According to DFT-PBEsol, Ge1 S1 Se1 Sn1 (R3m) (-1% biaxial strain in the (0001) plane) has a lattice constant a of 3.936 Å, a lattice constant c of 20.11 Å, a density of 5.581 g/cm³, a mean distance to the nearest neighbour of 2.714 Å, a shortest distance from Ge to its first shell of neighbours of 2.688 Å and a longest distance from Ge to its first shell of neighbours of 2.826 Å.
According to PBE+D3(BJ), I2 P2 Sb1 Ta1 (P-6m2) (at 1.5 GPa) has a lattice constant a of 3.790 Å, a lattice constant c of 12.31 Å, a density of 6.706 g/cm³, a mean distance to the nearest neighbour of 2.766 Å, a shortest distance from Ta to its first shell of neighbours of 2.477 Å and a longest distance from Ta to its first shell of neighbours of 2.477 Å.
At the DFT-PBE level, Mg1 O2 Zn1 (Pm) (+2% biaxial strain in the (010) plane) shows a lattice constant a of 5.807 Å, a lattice constant b of 3.241 Å, a lattice constant c of 10.66 Å, a density of 4.027 g/cm³, a mean distance to the nearest neighbour of 2.005 Å and a shortest distance from Zn to its first shell of neighbours of 2.014 Å.
At the DFT-PBE level, cubic LaFeO3 (Pm-3m) shows a lattice constant a of 3.869 Å, a density of 6.961 g/cm³, a mean distance to the nearest neighbour of 2.095 Å, a shortest distance from Fe to its first shell of neighbours of 1.934 Å and a longest distance from Fe to its first shell of neighbours of 1.934 Å. As measured, LaFeO3 (orthorhombic, Pnma) has a density of 6.63 g/cm³.
At the DFT-PBEsol level, willemite-II Si3N4 (-1% uniaxial strain along [111]) shows a lattice constant a of 6.441 Å, a density of 3.487 g/cm³, a mean distance to the nearest neighbour of 1.741 Å, a shortest distance from N to its first shell of neighbours of 1.740 Å, a longest distance from N to its first shell of neighbours of 1.748 Å and a mean transverse strain of 0.183 %. In the lab, unstrained Si3N4 (phase not stated) shows a density of 3.18 g/cm³ (ceramic, >99% pure).
According to DFT-PBEsol, rock salt TaC (Fm-3m) (at 3 GPa) has a lattice constant a of 4.431 Å, a density of 14.73 g/cm³, a mean distance to the nearest neighbour of 2.215 Å and a mean distance from the Ta site to its 6 nearest neighbours of 2.215 Å. Measurements on TaC (Fm-3m) at ambient pressure find a = 4.453 Å (polycrystal, X-ray diffraction). Measurements on TaC (NaCl type, Fm-3m) at ambient pressure find a density of 14.5 g/cm³ (X-ray density).
At the DFT-PBEsol level, ErSi2 (P6/mmm) (-2% uniaxial strain along [0001]) shows a lattice constant a of 4.037 Å, a lattice constant c of 3.727 Å, a density of 7.052 g/cm³, a mean distance to the nearest neighbour of 2.549 Å, a shortest distance from Si to its first shell of neighbours of 2.331 Å and a longest distance from Si to its first shell of neighbours of 2.331 Å. When unstrained ErSi2 (P6/mmm) is measured, the density is 7.31 g/cm³ (X-ray density). When unstrained ErSi2 (hexagonal, P6/mmm) is measured, a = 3.78 Å.
At the PBE+D3(BJ) level, Mo2 O11 Ta2 (R-3m) (+1.5% uniaxial strain along [11-20]) shows a lattice constant a of 5.675 Å, a lattice constant c of 25.08 Å, a density of 5.145 g/cm³, a mean distance to the nearest neighbour of 1.815 Å, a shortest distance from Ta to its first shell of neighbours of 1.919 Å and a longest distance from Ta to its first shell of neighbours of 2.055 Å. When unstrained Mo2 O11 Ta2 (R-3m) is measured, a = 5.625, c = 25.151 Å (296 K, powder X-ray diffraction).
At the rev-vdW-DF2 level, Ge2 Sc2 Te5 (P-3m1) (+2% biaxial strain in the (0001) plane) shows a lattice constant a of 4.254 Å, a lattice constant c of 16.81 Å, a density of 5.502 g/cm³, a mean distance to the nearest neighbour of 2.935 Å, a shortest distance from Ge to its first shell of neighbours of 2.982 Å and a longest distance from Ge to its first shell of neighbours of 3.018 Å.
According to DFT-r2SCAN, Mo2GaC MAX phase (P6_3/mmc) (-2.4% biaxial strain in the (0001) plane) has a lattice constant a of 2.987 Å, a lattice constant c of 13.44 Å, a density of 8.748 g/cm³, a mean distance to the nearest neighbour of 2.271 Å, a shortest distance from Mo to its first shell of neighbours of 2.111 Å and a longest distance from Mo to its first shell of neighbours of 2.111 Å. Experiment gives unstrained Mo2GaC (MAX phase, P63/mmc) a = 3.01, c = 13.18 Å. Experiment gives unstrained Mo2GaC (P63/mmc) a density of 8.79 g/cm³ (theoretical density from lattice parameters).
At the DFT-r2SCAN level, Ba1 Ca1 Mg4 P4 (P2/m) (+3% biaxial strain in the (100) plane) shows a lattice constant a of 7.185 Å, a lattice constant b of 4.424 Å, a lattice constant c of 7.679 Å, a density of 2.711 g/cm³, a mean distance to the nearest neighbour of 2.710 Å and a shortest distance from Ba to its first shell of neighbours of 3.222 Å.
According to DFT-PBEsol, Hg1 Mg1 Te10 (C2/m) (at 4 GPa) has a lattice constant a of 10.56 Å, a lattice constant b of 7.602 Å, a lattice constant c of 8.687 Å, a density of 7.385 g/cm³, a mean distance to the nearest neighbour of 2.814 Å and a shortest distance from Mg to its first shell of neighbours of 2.879 Å.
At the DFT-PBE level, Cu1 Ge1 In1 S4 (I-4) (+1.2% biaxial strain in the (001) plane) shows a lattice constant a of 5.697 Å, a lattice constant c of 10.09 Å, a density of 3.847 g/cm³, a mean distance to the nearest neighbour of 2.309 Å, a shortest distance from In to its first shell of neighbours of 2.517 Å and a longest distance from In to its first shell of neighbours of 2.517 Å. When unstrained Cu1 Ge1 In1 S4 (tetragonal) is measured, the density is 4.09 g/cm³ (calculated from X-ray cell).
According to DFT-PBEsol, Ba2SrTi3O9 (Cmm2) (-2.4% biaxial strain in the (010) plane) has a lattice constant a of 5.444 Å, a lattice constant b of 16.95 Å, a lattice constant c of 3.902 Å, a density of 5.994 g/cm³, a mean distance to the nearest neighbour of 2.102 Å and a shortest distance from O to its first shell of neighbours of 1.932 Å.
According to DFT-PBEsol, Fe2 Ni2 Pd1 Pt3 (Pmmm) has a lattice constant a of 3.804 Å, a lattice constant b of 3.811 Å, a lattice constant c of 7.279 Å, a density of 14.49 g/cm³ and a mean distance to the nearest neighbour of 2.630 Å.
At the PBE+U level, Cr1 Cs1 O3 Tl1 (Cmcm) shows a lattice constant a of 5.925 Å, a lattice constant b of 15.25 Å and a lattice constant c of 5.484 Å.
According to DFT-PBE, marcasite-type FeSe2 (-1% biaxial strain in the (010) plane) has a lattice constant a of 4.761 Å, a lattice constant b of 5.805 Å, a lattice constant c of 3.570 Å, a density of 7.197 g/cm³, a mean distance to the nearest neighbour of 2.366 Å and a shortest distance from Se to its first shell of neighbours of 2.366 Å. In experiments on FeSe2 (Pnnm), a = 4.783, b = 5.777, c = 3.579 Å (50 K, diffraction, on the paper's own axes). In experiments on unstrained FeSe2 (ferroselite, Pnnm), the density is 7.134 g/cm³ (298 K, X-ray cell volume).
According to PBE+D3(BJ), ScBP2 (P-3m1) (+0.75% uniaxial strain along [0001]) has a lattice constant a of 3.214 Å, a lattice constant c of 12.44 Å, a density of 3.515 g/cm³, a mean distance to the nearest neighbour of 2.167 Å, a shortest distance from Sc to its first shell of neighbours of 2.591 Å and a longest distance from Sc to its first shell of neighbours of 2.745 Å.
At the DFT-PBEsol level, Cd3 Hg3 Mg1 Te7 (R3m) (-1% biaxial strain in the (0001) plane) shows a lattice constant a of 4.555 Å, a lattice constant c of 79.17 Å, a density of 6.502 g/cm³, a mean distance to the nearest neighbour of 2.798 Å, a shortest distance from Hg to its first shell of neighbours of 2.805 Å and a longest distance from Hg to its first shell of neighbours of 2.822 Å.
According to DFT-PBEsol, Ag2 Cu1 Sn1 (P2_1/m) (+2% biaxial strain in the (001) plane) has a lattice constant a of 4.976 Å, a lattice constant b of 4.661 Å, a lattice constant c of 5.842 Å, a density of 9.757 g/cm³, a mean distance to the nearest neighbour of 2.764 Å and a shortest distance from Ag to its first shell of neighbours of 2.730 Å.
At the DFT-PBEsol level, Br12 Pt1 Rb4 Ti1 (P-3m1) (+0.8% biaxial strain in the (0001) plane) shows a lattice constant a of 7.317 Å, a lattice constant c of 12.62 Å, a density of 4.380 g/cm³, a mean distance to the nearest neighbour of 2.724 Å, a shortest distance from Br to its first shell of neighbours of 2.474 Å and a longest distance from Br to its first shell of neighbours of 2.504 Å.
According to PBE+U, Zn2CrGaO5 (P63/mmc) has a lattice constant a of 3.239 Å and a lattice constant c of 22.59 Å.
According to DFT-PBE, Cu7 Mn2 P3 (P-3c1) has a lattice constant a of 6.928 Å and a lattice constant c of 7.316 Å.
At the PBE+D3(BJ) level, Mo2 O8 Zr1 (P-3m1) shows a lattice constant a of 5.924 Å, a lattice constant c of 5.830 Å, a density of 3.853 g/cm³, a mean distance to the nearest neighbour of 1.792 Å, a shortest distance from Zr to its first shell of neighbours of 2.083 Å and a longest distance from Zr to its first shell of neighbours of 2.083 Å. Measurements on Mo2 O8 Zr1 (monoclinic, C2/c) find a density of 4.771 g/cm³ (powder, X-ray density, X-ray diffraction).